First-principles data

hexagonal AlOF (space group P6̄m2, No. 187), temperature: 300 / Boltzmann equation in r2SCAN / average κ_L (r2SCAN, 300 K): 55.5 W/(m·K) / smallest principal value of the lattice thermal conductivity tensor at 300 K from the Boltzmann transport equation with r²SCAN: 45.81 W/(m·K) / ratio of maximum to minimum directional lattice thermal conductivity at 300 K from the Boltzmann transport equation with the r2SCAN functional: 1.63 / average phonon linewidth-to-frequency ratio at 300 K from the Boltzmann transport equation with r2SCAN: 0.96 % / coherence fraction κ_C/(κ_P + κ_C) at 300 K from r2SCAN BTE calculations: 0.35 %
orthorhombic Zn₂BeO₃ (010) (space group Cmc2₁, No. 36) / DFT (r2SCAN) / E_surf: 1.2 J m⁻²
orthorhombic Lu₂Cu₂O₅ (space group Pna2₁, No. 33) / r2SCAN+U / G: 60 GPa / Young's modulus: 158 GPa
In2SnTa2O6 (space group Cmcm) / r2SCAN+rVV10 / volumetric mass density: 7.47 g/cm^3 / energy relative to competing phases: 100 meV atom⁻¹ / atomization energy per atom: 6.07 eV per atom / DOS(E_F): 0.10 per eV per atom
tetragonal Lu₂CN (space group P4/mmm, No. 123) / DFT (r2SCAN) / signed spin polarisation of the current (majority +, minority −): 0.00 % / minimum plasma energy ħω_p over all directions: 5.17 eV / intraband plasma frequency maximised over crystal directions: 5.96 eV / ρλ: 10.4 10⁻¹⁶ Ω m² / (ρλ)_min (best transport axis): 8.7 10⁻¹⁶ Ω m² / ρλ along the worst axis: 11.6 10⁻¹⁶ Ω m²
orthorhombic SrV₂O₄ (space group C222₁, No. 20) / r2SCAN+U / volume: 11 Å3/atom
orthorhombic ZrTe₃ (space group Cmcm, No. 63) / r2SCAN+D4 / volume: 29 Å3/atom [lab value: ZrTe3 (P21/m): volume = 28.95 Å³/atom (293 K, diffraction)]
Ta6Si2O9N2 (space group P-3m1) / DFT (r2SCAN) / net magnetization: 0.0 μB/atom
orthorhombic Cd₂GeAs₄ (space group Pnma, No. 62) / r2SCAN+rVV10 / calculated Kane energy parameter of the lowest vertical band-to-band transition: 1.90 eV
tetragonal BaZnGe₃ (space group I4mm, No. 107) / anisotropic Eliashberg theory in r2SCAN / anisotropic Eliashberg T_c (r2SCAN, with any spin-orbit correction): 2.0 K
triclinic VW₂Se₂S₂ (space group P1̄, No. 2) / HSE06, on the structure from r2SCAN+rVV10, of the electrons alone, at long wavelengths / refractive index n: 3.708 / linear birefringence: 0.823
orthorhombic CaBiO₂Cl (space group Pnma, No. 62) / HSE06+D3 / volume: 19 Å3/atom